DFT results

compound & symmetry & system & method & remark & result & lab value \\
\hline
CdSe2O5 & C2/c & - & PBEsol, harmonic & - & softest optical mode frequency at q = 0 in GGA-PBEsol (negative if unstable) -15 cm^-1; PBEsol maximum zone-center phonon frequency without the nonanalytic term 844 cm^-1; PBEsol-calculated frequency of the lowest-lying cell-doubling phonon (negative for an unstable mode) -28 cm^-1; PBEsol minimum phonon frequency ω$_{min}$ (negative if imaginary, otherwise set to 0) -28 cm^-1; PBEsol highest phonon frequency ω$_{max}$ 878 cm^-1 & - \\
kalistrontite (K$_2$Sr(SO$_4$)$_2$) & - & - & PBEsol, harmonic & - & softest optical mode frequency at q = 0 in GGA-PBEsol (negative if unstable) -43 cm^-1; PBEsol maximum zone-center phonon frequency without the nonanalytic term 1127 cm^-1; PBEsol-calculated frequency of the lowest-lying cell-doubling phonon (negative for an unstable mode) -52 cm^-1; PBEsol minimum phonon frequency ω$_{min}$ (negative if imaginary, otherwise set to 0) -52 cm^-1; PBEsol highest phonon frequency ω$_{max}$ 1178 cm^-1 & - \\
Sc$_3$Ge$_4$ (scandium germanide) & Cmcm & - & PBEsol, harmonic & - & softest optical mode frequency at q = 0 in GGA-PBEsol (negative if unstable) 66 cm^-1; PBEsol maximum zone-center phonon frequency without the nonanalytic term 280 cm^-1; PBEsol-calculated frequency of the lowest-lying cell-doubling phonon (negative for an unstable mode) -23 cm^-1; PBEsol minimum phonon frequency ω$_{min}$ (negative if imaginary, otherwise set to 0) -23 cm^-1; PBEsol highest phonon frequency ω$_{max}$ 280 cm^-1 & - \\
ψ-Au$_3$In$_2$ & - & - & PBEsol, harmonic & - & softest optical mode frequency at q = 0 in GGA-PBEsol (negative if unstable) 42 cm^-1; PBEsol maximum zone-center phonon frequency without the nonanalytic term 153 cm^-1; PBEsol-calculated frequency of the lowest-lying cell-doubling phonon (negative for an unstable mode) -25 cm^-1; PBEsol minimum phonon frequency ω$_{min}$ (negative if imaginary, otherwise set to 0) -25 cm^-1; PBEsol highest phonon frequency ω$_{max}$ 161 cm^-1 & - \\
rock-salt HfC & Fm-3m & - & PBEsol, harmonic & - & softest optical mode frequency at q = 0 in GGA-PBEsol (negative if unstable) 452 cm^-1; PBEsol maximum zone-center phonon frequency without the nonanalytic term 452 cm^-1; PBEsol-calculated frequency of the lowest-lying cell-doubling phonon (negative for an unstable mode) 138 cm^-1; PBEsol minimum phonon frequency ω$_{min}$ (negative if imaginary, otherwise set to 0) 0 cm^-1; PBEsol highest phonon frequency ω$_{max}$ 696 cm^-1; centroid of the PBEsol phonon density of states 366 cm^-1 & - \\
CsCl-type LaZn & - & element: Zn & PBEsol, harmonic & - & softest optical mode frequency at q = 0 in GGA-PBEsol (negative if unstable) 122 cm^-1; PBEsol maximum zone-center phonon frequency without the nonanalytic term 122 cm^-1; PBEsol-calculated frequency of the lowest-lying cell-doubling phonon (negative for an unstable mode) -15 cm^-1; PBEsol minimum phonon frequency ω$_{min}$ (negative if imaginary, otherwise set to 0) -15 cm^-1; PBEsol highest phonon frequency ω$_{max}$ 133 cm^-1 & - \\
BaMgTe$_2$ (barium magnesium telluride) & Pnma & element: Te & PBEsol, harmonic & - & softest optical mode frequency at q = 0 in GGA-PBEsol (negative if unstable) 32 cm^-1; PBEsol maximum zone-center phonon frequency without the nonanalytic term 272 cm^-1; PBEsol-calculated frequency of the lowest-lying cell-doubling phonon (negative for an unstable mode) 20 cm^-1; PBEsol minimum phonon frequency ω$_{min}$ (negative if imaginary, otherwise set to 0) 0 cm^-1; PBEsol highest phonon frequency ω$_{max}$ 279 cm^-1; centroid of the PBEsol phonon density of states 108 cm^-1 & - \\
rock-salt BaO & Fm-3m & - & PBEsol, harmonic & - & softest optical mode frequency at q = 0 in GGA-PBEsol (negative if unstable) 77 cm^-1; PBEsol maximum zone-center phonon frequency without the nonanalytic term 77 cm^-1; PBEsol-calculated frequency of the lowest-lying cell-doubling phonon (negative for an unstable mode) 59 cm^-1; PBEsol minimum phonon frequency ω$_{min}$ (negative if imaginary, otherwise set to 0) 0 cm^-1; PBEsol highest phonon frequency ω$_{max}$ 394 cm^-1; centroid of the PBEsol phonon density of states 153 cm^-1 & highest zone-centre phonon 146 cm⁻¹ (infrared TO mode) \\
ZrFe$_4$P$_2$ (zirconium iron phosphide) & P4$_2$/mnm & - & PBEsol, harmonic & relaxed again to a volume 9% smaller than its try's & softest optical mode frequency at q = 0 in GGA-PBEsol (negative if unstable) 136 cm^-1; PBEsol maximum zone-center phonon frequency without the nonanalytic term 449 cm^-1; PBEsol-calculated frequency of the lowest-lying cell-doubling phonon (negative for an unstable mode) 92 cm^-1; PBEsol minimum phonon frequency ω$_{min}$ (negative if imaginary, otherwise set to 0) 0 cm^-1; PBEsol highest phonon frequency ω$_{max}$ 449 cm^-1; centroid of the PBEsol phonon density of states 269 cm^-1 & - \\
Tb-Co-Be compound Tb$_3$Co$_7$Be$_2$ & R-3m & - & PBEsol, harmonic & - & softest optical mode frequency at q = 0 in GGA-PBEsol (negative if unstable) 76 cm^-1; PBEsol maximum zone-center phonon frequency without the nonanalytic term 550 cm^-1; PBEsol-calculated frequency of the lowest-lying cell-doubling phonon (negative for an unstable mode) 45 cm^-1; PBEsol minimum phonon frequency ω$_{min}$ (negative if imaginary, otherwise set to 0) 0 cm^-1; PBEsol highest phonon frequency ω$_{max}$ 550 cm^-1; centroid of the PBEsol phonon density of states 207 cm^-1 & - \\
stannite Cu$_2$CdSnS$_4$ & - & element: Sn & PBEsol, harmonic & - & softest optical mode frequency at q = 0 in GGA-PBEsol (negative if unstable) 60 cm^-1; PBEsol maximum zone-center phonon frequency without the nonanalytic term 339 cm^-1; PBEsol-calculated frequency of the lowest-lying cell-doubling phonon (negative for an unstable mode) 45 cm^-1; PBEsol minimum phonon frequency ω$_{min}$ (negative if imaginary, otherwise set to 0) 0 cm^-1; PBEsol highest phonon frequency ω$_{max}$ 347 cm^-1; centroid of the PBEsol phonon density of states 188 cm^-1 & - \\
Y-Rh compound YRh$_5$ & P6/mmm & - & PBEsol, harmonic & - & softest optical mode frequency at q = 0 in GGA-PBEsol (negative if unstable) -51 cm^-1; PBEsol maximum zone-center phonon frequency without the nonanalytic term 283 cm^-1; PBEsol-calculated frequency of the lowest-lying cell-doubling phonon (negative for an unstable mode) -79 cm^-1; PBEsol minimum phonon frequency ω$_{min}$ (negative if imaginary, otherwise set to 0) -79 cm^-1; PBEsol highest phonon frequency ω$_{max}$ 307 cm^-1 & - \\